First-principles data

VIrCo (P63/mmc) was studied in PBEsol, where its lowest optical-branch frequency at the BZ center (negative for an imaginary mode) equals 119.4 cm⁻¹.

Within PET-OMat-S (machine-learned potential), As2 Ba1 Cr1 Ni1 (I-4m2, #119) (+3.6% biaxial strain parallel to (100)) is found to have a lowest optical-branch frequency at the BZ center (negative for an imaginary mode) of 67.87 cm⁻¹.

ordered Al1.5Ga0.5O3 (Pc, #7) (+1% strain applied along the [010] axis) was studied in r²SCAN, where its volume equals 8.6 Å3/atom.

H2 Te1 Zr1 (R-3m, #166) was studied in r2SCAN+rVV10, where its volume equals 14.9 Å3/atom.

Within PBEsol, inverse Heusler Mn2FeGa (F-43m, #216) (remark: doubtful) is found to have a bulk elastic modulus of 186 GPa.

Co2 Fe3 (C2/m, #12) (-1.2% biaxial strain parallel to (001)) was studied in r²SCAN, where its density of states within about 0.2 eV of the Fermi energy equals 0.447 states/eV per atom, its spin polarisation of the electronic states near the Fermi level equals -38.80 %, its largest local spin magnetic moment μ_spin equals 2.838 μ_B, its strain energy per atom equals 4.532 meV atom⁻¹ and its half-trace of the in-plane stress tensor (compression negative) equals -5.245 GPa.

Within r2SCAN+D3(BJ)-ATM, Mg2Zn3STe4 (R3m) is found to have an ε∞ (isotropic average) of 6.359 and an isotropically averaged refractive index n(λ → ∞) of 2.522.

Cs1 Li1 Mn1 Te2 (I-4m2, #119) (+1.6% biaxial strain in (001), no Poisson relaxation) was studied in evGW0@r2SCAN (remark: not the ground state), where its calculated VBM–CBM gap equals 2.90 eV.

Within SevenNet-l3i5 (machine-learned potential), Ag1 Al1 Mn1 Te3 (P1, #1) is found to have a bulk elastic modulus of 41 GPa.

1T-VTe2 (P-3m1) was studied in rVV10, where its volume equals 26.6 Å3/atom. As measured, VTe2 (C2/m) has a volume of 24.47 Å³/atom (diffraction).

C15b MgYNi4 was studied in HSE06, where its calculated VBM–CBM gap equals 0.00 eV.

Within HSE06, Ag1 Al2 Ba1 Zn1 (Imm2, #44) (remark: doubtful: it includes the strain energy of another functional's geometry) is found to have a heat of formation of -0.20 eV atom⁻¹.